Calculated properties

Ti2PtCuCo2Si6 (space group Pm, No. 6) was studied in DFT-r2SCAN (remark: doubtful: the cells may differ in a second way, such as a distortion that only some of them made, so their differences needn't come from the stated change), where its average DOS within approximately ±0.4 eV of the Fermi level equals 0.611 states/eV per atom.

Within DFT-PBEsol, L10 PtFe (space group P4/mmm) (remark: not the ground state) is found to have an average DOS within approximately ±0.4 eV of the Fermi level of 1.185 states/eV per atom and a largest local spin magnetic moment μ_spin of 2.819 μB. In the lab, it shows an ordered moment of 2.8 μB (for Fe, by neutron diffraction, on a bulk sample).

NbSn3S2Se6 (space group P2/m) (-1.5% uniaxial strain along [001]) was studied in TM, where its average DOS within approximately ±0.4 eV of the Fermi level equals 0.257 states/eV per atom.

GaTeS (space group P21/c, No. 14) was studied in DFT (LDA) (remark: doubtful), where its average DOS within approximately ±0.4 eV of the Fermi level equals 0.198 states/eV per atom.